Calculated properties

According to HSE06 hybrid DFT, a film with its surfaces parallel to the (10-10) planes of cadmium selenide (CdSe) (about 15 Å thick, with S for the outermost Se) has a calculated smallest direct gap of 2.076 eV. According to DFT (PBE), the (100) surface of HfSnO4 (space group Cmmm) (6.8 Å film) has a calculated smallest direct gap of 1.698 eV. At the DFT (PBE) level, a (100) slab of SrZnNF (space group P4/nmm) (7.3 Å film) shows a calculated smallest direct gap of 1.045 eV. According to TPSS, GeSb₂Se₂Te₂ (space group R3m) has a calculated smallest direct gap of 0.548 eV. At the DFT (PBE) level, a (010) slab of ordered In₀.₇₅Ga₀.₂₅N (space group Cm) (5.2 Å film) shows a calculated smallest direct gap of 0.437 eV. According to HSE06 hybrid DFT, a (100) slab of Al₃PAs₂ (space group I-4m2) (9.9 Å film) has a calculated smallest direct gap of 1.765 eV. At the SCAN level, a (001) slab of epsilon-iron monosilicide (space group P2₁3) (4.5 Å film) (remark: doubtful) shows a calculated smallest direct gap of 0.409 eV. Measurements on bulk FeSi (cubic FeSi (B20), P213) find a smallest direct gap of 0.07 eV (single crystal, 7 K, spectroscopic ellipsometry). At the PBE0 level, a (001) slab of Ga₂Al₂SiO₈ (space group C2/m) (14.9 Å film) shows a calculated smallest direct gap of 4.189 eV.